Simulation summary

## tetragonal Rb2PdI2Br4 [I4/mmm]
r2SCAN and r2SCAN+rVV10 results
optical dielectric constant: 9.98
phonon contribution to the static permittivity: 14.8
refraction index: 3.16
linear birefringence: 2.260
normal-incidence reflectance below the band gap: 0.269
electronic dipole polarizability: 53.8 Å³ per formula unit

## wurtzite MgSe [P63mc]
r2SCAN+rVV10 results
αa (300 K): 6.5 ×10⁻⁶ K⁻¹
thermal expansion coefficient along the b axis at room temperature: 6.5 ×10⁻⁶ K⁻¹
c-axis CTE at room temperature: 3.1 ×10⁻⁶ K⁻¹

## orthorhombic BiO(NO3) [Aem2]
r2SCAN and r2SCAN+rVV10 results
remark: signs depend on the cell's orientation
ionic contribution to the Pockels coefficient r42: 11.7 pm/V
ionic contribution to the Pockels coefficient r33: 11.1 pm/V
ionic contribution to the Pockels coefficient r23: 7.44 pm/V
ionic contribution to the Pockels coefficient r13: -1.84 pm/V
ionic contribution to the Pockels coefficient r51: 0.59 pm/V

## triclinic BaYMgNbO6 [P1]
r²SCAN results
remark: signs depend on the cell's orientation
purely electronic Pockels coefficient r33: -0.18 pm/V
purely electronic Pockels coefficient r21: 0.76 pm/V
purely electronic Pockels coefficient r62: 0.74 pm/V
purely electronic Pockels coefficient r22: 0.44 pm/V
purely electronic Pockels coefficient r43: -0.41 pm/V
purely electronic Pockels coefficient r51: 0.29 pm/V

## orthorhombic La2HfO5 [Cmcm], T/K = 300
r²SCAN results
κL ∥ a (within one 100 nm grain): 4.8 W/(m·K)
grain-interior phonon thermal conductivity parallel to b at 100 nm grain size: 2.8 W/(m·K)
c-axis lattice thermal conductivity of a single 100 nm grain: 4.5 W/(m·K)

## orthorhombic SrCaZnP2 [Cmc21]
HSE06 + SOC results
intrinsic carrier conc. (T = 600 K): 3.8e+15 per cm³
intrinsic carrier conc. (T = 900 K): 1.7e+17 per cm³

## rhombohedral Sr7Zr(BO3)6 [R-3], holes in the valence band
HSE06 + SOC results
remark: The holes are so heavy that they may hop rather than move in bands, which the calculation assumes
thermoelectric power at 900 K and a carrier density of 1e+18 cm⁻³: 848 μV/K
thermoelectric power at 900 K and a carrier density of 1e+19 cm⁻³: 649 μV/K
thermoelectric power at 900 K and a carrier density of 1e+20 cm⁻³: 451 μV/K
thermoelectric power at 900 K and a carrier density of 1e+21 cm⁻³: 253 μV/K

## triclinic C2H9FeNO7P2 [P-1]
HSE results
optical dielectric constant: 2.61
refraction index: 1.62
linear birefringence: 0.032
normal-incidence reflectance below the band gap: 0.056
electronic dipole polarizability: 16.4 Å³ per formula unit

## orthorhombic Zr2AsPS2 [Imm2], inner-shell 3d5/2 electrons of As atoms
HSE results
binding energy EB (EF = 0): 39.97 eV

## orthorhombic Mg2SnO4 [Pbam], T/K = 600
r²SCAN results
median heat-carrier MFP: 9.1 nm
median velocity of the phonons responsible for heat conduction: 4.0 km s⁻¹
median relaxation time of heat-carrying phonons: 2.3 ps

## trigonal Mg2NiO3 [P-3m1]
r2SCAN+U results
volume: 9.2 Å³/atom

## YbPO4 [I41/amd]
r²SCAN results
ΔHf: -3.08 eV/atom
lab value: formation enthalpy -1937 kJ/mol (powder, 298 K, oxide-melt drop solution calorimetry)

## tetragonal Ba2MnTaO6 [I4/mmm]
r2SCAN+U results
volume: 13.5 Å³/atom

## orthorhombic Ta2C [Pnma]
r²SCAN results
remark: without LO-TO splitting
highest phonon wavenumber at q = 0 (without LO–TO splitting): 699 1/cm

## ordered inverse spinel Zn2TiO4, holes in the valence band
HSE06 + SOC results
thermoelectric power at 900 K and a carrier density of 1e+18 cm⁻³: 827 μV/K
thermoelectric power at 900 K and a carrier density of 1e+19 cm⁻³: 629 μV/K
thermoelectric power at 900 K and a carrier density of 1e+20 cm⁻³: 430 μV/K
thermoelectric power at 900 K and a carrier density of 1e+21 cm⁻³: 233 μV/K

## cubic HoNiBi [F-43m]
r2SCAN + SOC results
remark: The undoped crystal's own electrons and holes change the coefficient by 10 μV/K or more up to 10¹⁸ per cm³ at 300 K, up to 10¹⁹ at 600 K and up to 10²⁰ at 900 K, and the second set's often at heavier doping and lower temperature too. Those values, of which some even have their sign reversed, hang on the gap, and on giving electrons and holes the same relaxation time. In the DFT code and without spin-orbit coupling, HSE06 gives these bands a gap of 0.30 eV
intrinsic S at room temperature (DOS scattering model): 377 μV/K
intrinsic S at T = 600 K (DOS scattering model): 195 μV/K
intrinsic S at T = 900 K (DOS scattering model): 130 μV/K

## Zn3(AsO4)2·8H2O [C2/m], holes
r2SCAN + SOC results
remark: The holes are so heavy that they may hop rather than move in bands, which the calculation assumes
thermoelectric power at 600 K and a carrier density of 1e+18 cm⁻³: 776 μV/K
thermoelectric power at 600 K and a carrier density of 1e+19 cm⁻³: 578 μV/K
thermoelectric power at 600 K and a carrier density of 1e+20 cm⁻³: 380 μV/K
thermoelectric power at 600 K and a carrier density of 1e+21 cm⁻³: 181 μV/K

## triclinic BiCuMo2O8 [P1], conduction-band electrons
r2SCAN + SOC results
remark: The undoped crystal's own electrons and holes change the coefficient by 10 μV/K or more up to 10¹⁸ per cm³ at 600 K and up to 10¹⁹ at 900 K, and the second set's often at heavier doping and lower temperature too. Those values hang on the gap, and on giving electrons and holes the same relaxation time. r2SCAN usually makes a gap too narrow. HSE06 gives these bands a gap of 1.65 eV
thermoelectric power at room temperature and a carrier density of 1e+18 cm⁻³: -647 μV/K
thermoelectric power at room temperature and a carrier density of 1e+19 cm⁻³: -450 μV/K
thermoelectric power at room temperature and a carrier density of 1e+20 cm⁻³: -264 μV/K
thermoelectric power at room temperature and a carrier density of 1e+21 cm⁻³: -118 μV/K

## monoclinic Al2Ge2O7 [P21/c], conduction-band electrons
HSE06 + SOC results
thermoelectric power at 900 K and a carrier density of 1e+18 cm⁻³: -517 μV/K
thermoelectric power at 900 K and a carrier density of 1e+19 cm⁻³: -321 μV/K
thermoelectric power at 900 K and a carrier density of 1e+20 cm⁻³: -143 μV/K

## delta-Y2Si2O7 [Pnma], holes in the valence band
r2SCAN + SOC results
peak thermoelectric power factor per relaxation time at room temperature: 8.4 ×10¹⁰ W/(m K² s)
peak thermoelectric power factor per relaxation time at 600 K: 12 ×10¹⁰ W/(m K² s)
peak thermoelectric power factor per relaxation time at 900 K: 12 ×10¹⁰ W/(m K² s)

## monoclinic Mg3Ta2O8 [C2/c], T/K = 600
r²SCAN results
phonon frequency at which cumulative κ_lat reaches 50% of the total: 47 1/cm
phonon frequency at which cumulative κ_lat reaches 90% of the total: 255 1/cm

## rhombohedral RhGeTe3 [R-3], T/K = 600
r2SCAN+rVV10 results
median heat-carrier MFP: 89 nm
median velocity of the phonons responsible for heat conduction: 2.2 km s⁻¹
median relaxation time of heat-carrying phonons: 39 ps

## ZnCl2 [P42/nmc], at 300 K
r2SCAN+rVV10 results
median phonon group velocity (heat-carrying modes, minimum-κ direction): 1.2 km s⁻¹
τ_median of heat carriers along the axis of smallest κ: 14 ps

## rhombohedral Zn3InAlO6 [R3m], T/K = 300
r²SCAN results
κL ∥ a (within one 100 nm grain): 16 W/(m·K)
grain-interior phonon thermal conductivity parallel to b at 100 nm grain size: 16 W/(m·K)
c-axis lattice thermal conductivity of a single 100 nm grain: 4.8 W/(m·K)